Calculated properties

Compound, Symmetry, System, lab value, Theory, Result
Pb5HgSe3Te3, P3m1, -, -, revTPSS, calculated smallest direct gap 0.722 eV
stannite-type Cu2ZnSiTe4, -, ε_biax = -2.4% in the (100) plane, "unstrained Cu2ZnSiTe4 (tetragonal, I-42m): band gap 1.47 eV", HISS+SOC, calculated smallest direct gap 1.240 eV; elastic strain energy 7.796 meV atom⁻¹; mean in-plane normal stress in the tension-positive convention -2.001 GPa
β-trisilicon tetranitride, -, [0001] axis strained uniaxially by +2%, "unstrained Si3N4 (γ, spinel, Fd-3m): band gap 5.05 eV", DD-r2SCANH, calculated smallest direct gap 6.870 eV
Rb2SICl3Br2, Fmm2, -, -, HSE06, calculated smallest direct gap 2.434 eV
Zn2CdHgS3Se, Pm, -, -, SCAN0, calculated smallest direct gap 2.373 eV
ZrTi2O6, Cm, -, -, r2SCANh, calculated smallest direct gap 4.346 eV
Cs5F4Cl, C2/m, -, -, HISS+SOC, calculated smallest direct gap 7.184 eV
NaBa4CuC2O10, I-42m, -, -, PBEsol, calculated smallest direct gap 1.662 eV
Y2Cl2I3Br, P1, -, -, HSE06+D3(BJ), calculated smallest direct gap 3.845 eV; reciprocal of the direction-averaged inverse hole effective mass 1.026 m₀; Hill-averaged shear modulus G_H 5.58 GPa; VRH Young's modulus 14.52 GPa; Poisson's ratio (Voigt–Reuss–Hill average) 0.300
Cs5K3S2Se2, Cm, -1.2% uniaxial strain along [100], -, DD-RSH-CAM, calculated smallest direct gap 4.092 eV
ScAl5N6, P-4m2, +0.8% biaxial strain in the (110) plane, -, evGW@r2SCAN, calculated smallest direct gap 4.634 eV
Cd3Hg2S5, R3m, [0001] axis strained uniaxially by -1%, -, HSE06, "calculated smallest direct gap 1.131 eV; elastic strain energy 0.569 meV atom⁻¹; σ (uniaxial, tension positive) -0.704 GPa"
ScInW2O8, P-3m1, at 2 GPa, -, r2SCAN, calculated smallest direct gap 3.211 eV
CaCuTeF, P4/nmm, ε_biax = -1.5% in the (001) plane, -, GW (G0W0@HSE06), calculated smallest direct gap 2.967 eV
Na2SnTeO6, R3, -2% uniaxial strain along [0001], -, HSE06, calculated smallest direct gap 4.544 eV
SbInO3, Pna21, -, -, PBEsol0, calculated smallest direct gap 4.486 eV
CdMg4SSe4, I-4m2, -, -, HSE06, calculated smallest direct gap 3.003 eV; reciprocal of the direction-averaged inverse hole effective mass 0.641 m₀
aluminium arsenide, P4_2/mnm, -, "AlAs (zincblende, F-43m): smallest direct gap 3.03 eV (300 K, excitonic gap, high impurity content, photoluminescence)", evGW@r2SCAN, calculated smallest direct gap 2.532 eV
Sc2InGa3N6, P-3m1, keeping the Sc2InAl3N6 lattice, -, HSE06, calculated smallest direct gap 2.973 eV
tetragonal rutile tin(IV) oxide, -, [110] axis strained uniaxially by +0.8%, "unstrained SnO2 (P42/mnm): band gap 3.6 eV (300 K, optical)", AM05, calculated smallest direct gap 0.890 eV
cadmium monosulfide, R3m, -, CdS (P63mc): band gap 2.4 eV (295 K), PBEsol, calculated smallest direct gap 1.064 eV
Lu2C3N6, R32, ε_biax = +2.25% in the (10-10) plane, -, TASK, calculated smallest direct gap 4.975 eV
Be2Hg4TeSe5, Cm, -1.5% biaxial strain in the (001) plane, -, r2SCAN, calculated smallest direct gap 0.535 eV
wolframite-type magnesium wolframate, P2/c, -, "band gap 4.95 eV (77 K, excitation threshold of thermally stimulated luminescence)", PBEsol, calculated smallest direct gap 3.435 eV
Na2HgSe2, I4/mmm, -1.6% biaxial strain in the (001) plane, -, LDA, calculated smallest direct gap 1.184 eV
CsKNaSb, P-3m1, -, -, r2SCAN, calculated smallest direct gap 0.855 eV
MgCdGe2As4, I-4, pressure: 3 GPa, -, DD-r2SCANH, calculated smallest direct gap 1.403 eV
NaBaSF, P4/nmm, [001] axis strained uniaxially by +3.6%, -, r2SCAN+D3(BJ), calculated smallest direct gap 3.916 eV
Ba3Al2WO9, P-3m1, -, -, LDA, calculated smallest direct gap 2.480 eV
rhombohedral tetraaluminium tricarbide, -, -, -, DD-r2SCANH, calculated smallest direct gap 3.145 eV
KNaAg2C4N4, P2/m, -, -, mTASK, calculated smallest direct gap 4.716 eV
Be5CdTe6, P31m, -, -, PBEsol, calculated smallest direct gap 2.315 eV